formula & symmetry & case & lab value & theory & remark & computed bandgap energy [eV] \\
\hline
RbAg₂Cl₃ & Immm & (010) slab, film 8.2 angstroms in thickness & - & SCAN+rVV10 & - & 2.61 \\
BaPtAuBi₂ & - & thin film exposing the (100) face, roughly 10 angstroms thick, using the ordered phase's crystallographic axes, outermost bismuth atoms replaced by phosphorus & - & GGA-PBEsol & - & 0.00 \\
SnAu2InBi & P3m1 & - & - & r²SCAN & - & 0.00 \\
hexagonal ZrPt₃ & - & (0001) slab, film 6.9 angstroms in thickness & - & HSE & - & 0.00 \\
CsCdBrCl₂ & P4/mmm & - & - & GGA-PBEsol & - & 1.22 \\
Ir₂RhCo₃ & P3m1 & (112̄0) slab, film 3.9 angstroms in thickness & - & HSE & - & 0.00 \\
Pb₃Sn₂SeTe₄ & I4/mmm & (001) slab, film 15.8 angstroms in thickness & - & r2SCAN+rVV10 & - & 0.51 \\
Ti2V2Cu & Fmmm & - & - & r²SCAN & - & 0.00 \\
VPd₅Au₂ & I4/mmm & (100) slab, film 5.9 angstroms in thickness & - & HSE & - & 0.00 \\
FeNiMn₁₂Pd₂ & Amm2 & - & - & GGA-PBEsol & doubtful & 0.00 \\
LuHCl & R3̄m & atomically thin sheet, 2L & - & vdW-DF-cx & - & 0.00 \\
chalcopyrite cadmium silicon diarsenide & - & - & band gap = 1.55 eV & LDA & - & 0.41 \\